{"formula": "AuS2TaO7", "sg": "Cmcm, No. 63", "xc": "r2SCAN+D3(BJ)", "average volume per atom [A^3/atom]": 14}
{"formula": "In3GaP2As2", "sg": "C2, No. 5", "xc": "HSE06 hybrid DFT", "remark": "doubtful: the cell may not be fully relaxed", "total-energy difference E − E(ordered Amm2) [meV atom⁻¹]": -0.424}
{"formula": "HCoOCl", "sg": "P63mc, No. 186", "case": "magnetic configuration: parallel", "xc": "MN15-L", "magnetic moment per atom [μB/atom]": 0.8}
{"formula": "Ag2IrBr6", "sg": "Fm-3m", "xc": "r2SCAN meta-GGA", "formation enthalpy [eV per atom]": -0.3}
{"formula": "W2Mo2Se3Te5", "sg": "Cm, No. 8", "xc": "HSE06 hybrid DFT", "calculated E_g^dir [eV]": 1.389}
{"formula": "C8H9FN2O3", "sg": "P-1", "xc": "DFT-LDA", "remark": "doubtful", "hole eff. mass (directional harmonic avg.) [m_0]": 2.909}
{"formula": "TiO2(B)", "sg": "C2/m", "xc": "DFT (PBEsol)", "conduction-band effective mass [m_0]": 2.00, "measured": "TiO2 (anatase, I41/amd): electron mass = 1 m_e (approximate)"}
{"formula": "KCuMnCl6", "sg": "P312, No. 149", "xc": "DFT (PBEsol)", "remark": "doubtful", "formation enthalpy [eV per atom]": -1.1}
{"formula": "Fe3Co", "sg": "Immm, No. 71", "case": "+3% biaxial strain parallel to (010)", "xc": "DFT (PBEsol)", "average volume per atom [A^3/atom]": 11}
{"formula": "SrPdSb2O6", "sg": "R3", "xc": "HSE06 hybrid DFT", "calculated band-gap energy [eV]": 1.7}
{"formula": "FeRh2In3", "sg": "P4/mmm, No. 123", "xc": "HSE06 hybrid DFT", "remark": "not the ground state", "formation enthalpy [eV per atom]": -0.3}
{"formula": "TiNAt", "sg": "Pmmn, No. 59", "xc": "PET-MAD-S 1.6+D3(BJ) (machine-learned potential)", "bulk modulus B_0 [GPa]": 50}
{"formula": "SbAl2B2As5", "sg": "R3m, No. 160", "xc": "DFT (PBEsol)", "average volume per atom [A^3/atom]": 20}
{"formula": "PtAlIn", "sg": "P4/nmm", "xc": "SCAN", "density of states N(E) averaged over approximately E_F ± 0.2 eV [states/eV per atom]": 0.376}
{"formula": "MgFe2Pd9", "sg": "I4/mmm, No. 139", "xc": "DFT (PBEsol)", "magnetic moment per atom [μB/atom]": 0.7}
{"formula": "TiMo3Si8", "sg": "Pm, No. 6", "case": "constrained to the TiMo3Ge8 lattice", "xc": "MS-B86bl", "density of states N(E) averaged over approximately E_F ± 0.4 eV [states/eV per atom]": 0.388}
{"formula": "C36H22Br3N10", "sg": "P-1", "case": "at 0.5 GPa", "xc": "rVV10", "average volume per atom [A^3/atom]": 11, "measured": "C36H22Br3N10 (P-1) at ambient pressure: volume = 12.88 Å³/atom (293 K, diffraction)"}
{"formula": "Ba2Pt2Pd2Sb3", "sg": "I-4m2, No. 119", "xc": "HSE06 hybrid DFT", "average volume per atom [A^3/atom]": 25}
{"formula": "TaNbSn4", "sg": "I422", "case": "+1.5% biaxial strain in the (110) plane", "xc": "DFT (PBEsol)", "density of states N(E) averaged over approximately E_F ± 0.2 eV [states/eV per atom]": 0.609, "energy relative to the unstrained structure [meV atom⁻¹]": 7.031, "average in-plane stress (tensile positive) [GPa]": 3.309}
{"formula": "Hg2ZnTe3", "sg": "Immm, No. 71", "case": "constrained to the Cd2ZnTe3 lattice", "xc": "r2SCAN meta-GGA", "density of states N(E) averaged over approximately E_F ± 0.2 eV [states/eV per atom]": 0.527}
{"formula": "VNb2TiN4", "sg": "P3m1, No. 156", "xc": "MACE-MPA-0 (machine-learned potential)", "lowest zone-centre optic mode frequency (negative when imaginary) [cm^-1]": 108.2}
{"formula": "Y6FeBi2", "sg": "P-62m, No. 189", "xc": "r2SCAN meta-GGA", "magnetic moment per atom [μB/atom]": 0.0}
{"formula": "Sn4SSe3", "sg": "C2/m, No. 12", "case": "[001] axis strained uniaxially by -1.6%", "xc": "HSE06 hybrid DFT", "calculated band-gap energy [eV]": 0.0, "measured": "unstrained Sn4SSe3 (alloy, Pnma): band gap = 0.99 eV (77 K)"}
{"formula": "RbYIn2Cl6", "sg": "R3, No. 146", "xc": "DFT (PBEsol)", "formation enthalpy [eV per atom]": -1.7}
{"formula": "Ba2Sr2Sb2O", "sg": "I4/mmm, No. 139", "xc": "r2SCAN meta-GGA", "a [Å]": 5.089, "cell parameter along the c axis [Å]": 18.01, "mass density [g/cm³]": 5.053, "mean distance to the closest neighbouring atom [Å]": 2.947}
{"formula": "Zr2Se3Te", "sg": "C2/m, No. 12", "case": "[010] axis strained uniaxially by +0.5%", "xc": "r2SCAN+D3(BJ)", "average volume per atom [A^3/atom]": 27}
{"formula": "HfPdCoGa", "sg": "F-43m, No. 216", "xc": "DFT (PBEsol)", "remark": "without LO-TO splitting", "highest phonon wavenumber at q = 0 (without LO–TO splitting) [cm^-1]": 176}
{"formula": "ZnNi3O4", "sg": "Pm-3n", "xc": "DFT (PBEsol)", "density of states N(E) averaged over approximately E_F ± 0.4 eV [states/eV per atom]": 0.328}
{"formula": "Hf2ZrNbO8", "sg": "P-42m, No. 111", "xc": "r2SCAN meta-GGA", "mass density [g/cm³]": 8.453, "mean distance to the closest neighbouring atom [Å]": 2.034, "a [Å]": 5.054, "cell parameter along the c axis [Å]": 5.145, "mean bond length between the Nb site and its 4 nearest neighbours [Å]": 1.983}
{"formula": "TiC", "sg": "P-6m2, No. 187", "case": "constrained to the MoC lattice", "xc": "PBEsol+SOC", "density of states N(E) averaged over approximately E_F ± 0.2 eV [states/eV per atom]": 0.217}
{"formula": "Nb4Al", "sg": "Fmmm, No. 69", "xc": "PET-OMat-S (machine-learned potential)", "formation enthalpy [eV per atom]": -0.1}
{"formula": "Sn3Si4C5", "sg": "P3m1, No. 156", "xc": "MACE-MPA-0 (machine-learned potential)", "elastic stiffness constant C11 [GPa]": 74.38, "elastic stiffness constant C12 [GPa]": 98.77, "elastic stiffness constant C13 [GPa]": 91.84, "elastic stiffness constant C33 [GPa]": 163.6, "elastic stiffness constant C44 [GPa]": 16.70}